Calculated properties

r2SCAN meta-GGA predicts that tetragonal Pt5Au (P4/mmm, No. 123) has an average volume per atom of 16 Å^3/atom.

PET-MAD-S 1.6 (machine-learned potential) predicts that orthorhombic CSi4 (Imm2, No. 44) has an average volume per atom of 15 Å^3/atom.

r2SCAN meta-GGA predicts that orthorhombic Ca3Cu2O5 (Immm, No. 71) (ε_biax = -0.5% in the (010) plane) has an average volume per atom of 12 Å^3/atom.

r2SCAN meta-GGA gives orthorhombic HfTa3V4 (Cmmm, No. 65) an average volume per atom of 16 Å^3/atom.

r2SCAN+rVV10 gives triclinic SbPbF7 (P-1, No. 2) (1 GPa) an average volume per atom of 13 Å^3/atom.

DFT (PBEsol) gives tetragonal CrPd3 (I4/mmm, No. 139) (ε_biax = -0.8% in the (001) plane) an average volume per atom of 14 Å^3/atom.

DFT (PBEsol) predicts that tetragonal Ag8Fe (I4/mmm, No. 139) (remark: not the ground state) has an average volume per atom of 16 Å^3/atom.

DFT (PBEsol) gives tetragonal Al3Mo2Cu (P4/mmm, No. 123) an average volume per atom of 15 Å^3/atom.

DFT (PBEsol) gives MgSnO3 (R32) an average volume per atom of 11 Å^3/atom.

r2SCAN+rVV10 gives Fe2B (I4/mcm) (-2.4% biaxial strain in the (001) plane) (remark: doubtful) an average volume per atom of 9 Å^3/atom. When unstrained Fe2B (I4/mcm) is measured, the volume is 9.24 Å³/atom (diffraction).

rigid-ion Morse (force field) predicts that Ca2MnO3 (Immm) (+1.2% uniaxial strain along [010]) has an average volume per atom of 13 Å^3/atom.

r2SCAN meta-GGA predicts that NaCl-type GaN has an average volume per atom of 9 Å^3/atom. In experiments on GaN (P63mc), the volume is 11.52 Å³/atom (diffraction).